{"compound": "NpRhIr₂B₂", "space_group": "Cmmm, No. 65", "method": "r2SCAN", "sizes of spin moments (with spin-orbit coupling, Np) [μB]": 3.44, "net spin moment (with spin-orbit coupling) [μB per formula unit]": 3.60}
{"compound": "HfPd₆Au₂", "space_group": "P4₂/mnm, No. 136", "method": "r2SCAN", "states at Fermi level with spin-orbit coupling [per eV per atom]": 0.38}
{"compound": "AgAlO2", "space_group": "R3m", "method": "r2SCAN", "gap slope with pressure [meV/GPa]": 18.0, "calculated gap slope with log volume [eV]": -3.05, "calculated least direct gap slope with log volume [eV]": -4.93, "hydrostatic bulk modulus [GPa]": 170}
{"compound": "Rb₅Zr₄F₂₁", "space_group": "P2₁, No. 4", "method": "r2SCAN", "volume [Å³/atom]": 16.7, "experiment": "volume 16.77 Å³/atom (diffraction)"}